Calculated properties

formula	symmetry	observed	theory	average volume per atom [Å^3/atom]
rhombohedral barium hypomanganate	R-3m, #166	volume 15.53 Å³/atom (295 K, diffraction)	PBEsol	15
monoclinic W2Ta3C5	C2/m, #12	-	PET-OMat-S (machine-learned potential)	11